Simulation summary

Calculations on Nb2Ta2CN in P3m1 (+2% biaxial strain parallel to (11-20), zero out-of-plane strain) with AM05 yield an electronic density of states near the Fermi level (within about 0.2 eV) of 0.389 states/eV per atom, an energy difference ΔE with respect to the unstrained lattice of 19.34 meV per atom and an average of the two in-plane principal stresses (tension taken as positive) of 11.22 GPa.
With PBEsol+U, we obtain for wakefieldite (yttrium vanadate) a volume per atom of 13 Å^3/atom. Experimentally, YVO4 (I41/amd) has a volume of 13.28 Å³/atom (diffraction).
Calculations on V6CoPd in Pm-3 with LDA yield a computed E_gap of 0.0 eV.
Calculations on BiHgP in R3m with PBEsol yield a K_0 of 27 GPa.
With r2SCAN+SOC, we obtain for CdFr2H4 in I4/mmm an electron effective mass of 0.32 m0.
With TM, we obtain for Cu2AuHf3 in P4/mmm a volume per atom of 17 Å^3/atom.
With MS1, we obtain for TaNbC in Fmmm an electronic density of states near the Fermi level (within about 0.2 eV) of 0.442 states/eV per atom.
With PBEsol, we obtain for MgSrBa2 in F-43m (remark: doubtful) an electronic density of states near the Fermi level (within about 0.2 eV) of 1.149 states/eV per atom and a Fermi-surface average of v_F of 2.445 10⁵ m/s.
With HSE06, we obtain for CuLi4Br5 in R3m a computed E_gap of 3.4 eV.
With PBEsol, we obtain for MgSrBaAs2 in Cmc2_1 an aggregate shear-wave velocity V_S of 2.365 km/s and a Debye temperature (elastic) of 252.4 K.
Calculations on AuKCl2 in R-3m with PBEsol yield a volume per atom of 38 Å^3/atom.
With QSGW, we obtain for β-zirconium nitride bromide a computed E_gap of 3.2 eV.